SrCuO6I [P312] | PBEsol+DMFT | largest lasting moment of a d shell in the paramagnet 1.566 μB | largest instantaneous moment of a d shell 1.659 μB
InAl3N3P [Pm], -2.25% biaxial strain in the (001) plane, other dimensions held | r2SCANh | calculated band gap 0.82 eV
ordered Mg0.5Zn0.5O [R-3m] | DFT-HSE06 | calculated smallest direct gap 4.817 eV; vs measured: Mg0.5Zn0.5O (alloy, P63mc): band gap 4.5 eV (film)
CsLiZrF6 [P312] | DFT-HSE06 | calculated smallest direct gap 9.171 eV